{"formula": "Heusler LiPd2Ge", "sg": "Fm-3m", "xc": "DFT-PBEsol", "remark": "without LO-TO splitting", "top zone-centre optical mode [cm⁻¹]": 405}
{"formula": "tetragonal barium peroxide", "case": "+1.2% (001) biaxial strain", "xc": "SevenNet-0 (machine-learned potential)", "remark": "without LO-TO splitting", "top zone-centre optical mode [cm⁻¹]": 864, "measured": "unstrained BaO2 (I4/mmm): highest zone-centre phonon 843 cm⁻¹ (powder, Raman)"}